PBEsol predicts that MgCd4S3TeSe (Pm) has a formation enthalpy of -0.66 eV/atom.
PBEsol gives the (112̄0) face of magnesium mercury zinc sulfide (Mg₂HgZnS₄) (P3m1) (6.0 Å thick) a CBM depth below vacuum of 3.77 eV.
HISS predicts that the (10-10) surface of ScS (P63/mmc) (9.2 Å film) has a calculated band gap E_g of 0.00 eV. In experiments on bulk ScS (Fm-3m), the band gap is 0 eV (metallic, no gap).
SevenNet-0 (machine-learned potential) predicts that TaTi₃Mn₈Al₄ intermetallic (Pm3̄m) has a formation enthalpy of -0.37 eV/atom.
PBEsol gives the (110) face of V₂Rh₃ intermetallic (Immm) (8.6 Å thick) an average DOS within approximately ±0.2 eV of the Fermi level of 1.169 states/eV per atom.
PBEsol predicts that cesium telluride (Cs₂Te₃) (Immm) has a shear sound speed (polycrystalline) of 1.389 km s⁻¹ and an elastic-constant Debye temperature T_D of 132.6 K.
r²SCAN+rVV10 gives Rh replacing Ir (RhIr) in cesium iridium oxide (Cs₃IrO₄) (I4/mmm) (1 out of 4) (remark: doubtful: it includes the strain energy of another functional's geometry) a ΔE_sub of 1.25 eV.
PET-OMat-S (machine-learned potential) gives a neutral Nb-on-Ta antisite in Ta2Nb4CN5 (P-6m2) (48-atom cell, from the pure elements) a formation enthalpy of 0.12 eV.
HLE17 gives the neutral O interstitial (Oᵢ) in Ti₂CSb (R3̄m) (28 atoms per supercell) an average DOS within approximately ±0.4 eV of the Fermi level of 0.768 states/eV per atom.
PBEsol gives S replacing P (SP) in GaBaP₂O₈ (C2/m) (1 out of 8) (remark: doubtful: the cell isn't fully relaxed) an average DOS within approximately ±0.4 eV of the Fermi level of 0.587 states/eV per atom.
PBEsol+D3 gives ordered Mg₀.₅Zn₀.₅Se (P6̄m2) an atomic volume of 23.2 Å³ per atom.
PBEsol predicts that NbCo₅PtAl intermetallic (Amm2) has a magnetic moment of 0.53 μB per atom.
SOGGA predicts that a neutral Na interstitial in Na2TiF6 (P-31m) (27-atom cell, from the pure elements) (remark: doubtful: it includes the strain energy of another functional's geometry) has a formation enthalpy of -0.67 eV.
PBEsol gives Pt₅PdCo₆ intermetallic (Immm) an atomic volume of 12.9 Å³ per atom.
PBEsol+D3 gives the (110) surface of Ga3N2P (Cmc21) (10.2 Å film) a CBM depth below vacuum of 3.99 eV.
r²SCAN predicts that hafnium zirconium iron arsenide (Hf₄Zr₂FeAs₂) (Amm2) has a shear sound speed (polycrystalline) of 2.671 km s⁻¹ and an elastic-constant Debye temperature T_D of 332.3 K.
r²SCAN+D3(BJ) gives Sb₂TeSe₄ (C2/m) a bulk modulus B of 12 GPa.
HISS gives the (110) surface of Ca2Ti3O8 (C2/m) (15.7 Å film) an ionization potential (IP) of 7.71 eV.
MACE-MPA-0 (machine-learned potential) predicts that SnPbCdZnRb₄ (Cm) has a bulk modulus B of 10 GPa.
r²SCAN+rVV10 gives VPd₅ intermetallic (Cmmm) a magnetic moment of 0.23 μB per atom.
r²SCAN predicts that C replacing N (CN) (next to 4 In and 2 Sc) in yttrium scandium indium nitride (YSc₃In₂N₆) (P2/m) (1 out of 12) has an a-axis length of 5.732 Å, a lattice parameter b of 3.273 Å, a cell parameter along the c axis of 8.028 Å, an average distance from the dopant site to its 6 nearest neighbors of 2.341 Å and a ΔV/V (per-atom volumes) of 1.060 %.
HSE12s predicts that vanadium on a lattice site in Cu (Fm3̄m) (3.7% V substitution) has an average DOS within approximately ±0.4 eV of the Fermi level of 0.279 states/eV per atom, a spin polarization ratio near the Fermi energy of -0.16 %, a cell spin magnetic moment of 2.891 μB and a largest local spin magnetic moment μ_spin of 2.523 μB.
MACE-MPA-0+D3(BJ) (machine-learned potential) predicts that GaAlGeO₅ (Cmc2₁) has a bulk modulus B of 188 GPa.
HISS predicts that the (100) surface of CaMnOS (Cmc21) (9.4 Å film) (remark: not the ground state) has a magnetic moment of 1.25 μB per atom.
N12 predicts that a neutral Co-site vacancy (VCo) in scandium cobalt silicide (Sc₂Co₂Si) (C2/m) (35 atoms per supercell) has an average DOS within approximately ±0.4 eV of the Fermi level of 0.975 states/eV per atom.
PBEsol predicts that a neutral In-site vacancy (VIn) (site 1 of 3) in AlInPSb (Pmm2) (24-atom supercell, elemental reference states) has a formation enthalpy of 1.20 eV.
r²SCAN predicts that Eu replacing Ga (EuGa) in wurtzite GaN (1 out of 18) has a cell spin magnetic moment of 6 μB and a largest local spin magnetic moment μ_spin of 6.028 μB.
PBEsol predicts that the (11-20) surface of BaCaAu2As2 (P-3m1) (11.1 Å film) has an electron work function of 3.52 eV.
PBEsol gives PbSnHg₂Cu₄Se₈ (Imm2) a formation enthalpy of -0.20 eV/atom.
PBEsol+U predicts that the (100) face of H₂MnOCl₂ (Pnma) (13.3 Å thick) has an ionization potential (IP) of 6.18 eV.
SevenNet-0 (machine-learned potential) gives neutral antisite Al on the Hf sublattice (AlHf) (next to 3 Al, 12 Mn and 1 Nb) in Hf₂NbMn₈Al intermetallic (P3m1) (36-atom supercell, elemental reference states) a formation enthalpy of 0.47 eV.
PBEsol predicts that a neutral Cr-site vacancy (VCr) in hafnium zirconium chromium nitride (Hf₂ZrCr₂N₅) (R3̄m) (40 atoms per supercell) (remark: doubtful) has an average DOS within approximately ±0.4 eV of the Fermi level of 0.337 states/eV per atom, a spin polarization ratio near the Fermi energy of 8.84 %, a cell spin magnetic moment of 12.51 μB and a largest local spin magnetic moment μ_spin of 2.135 μB.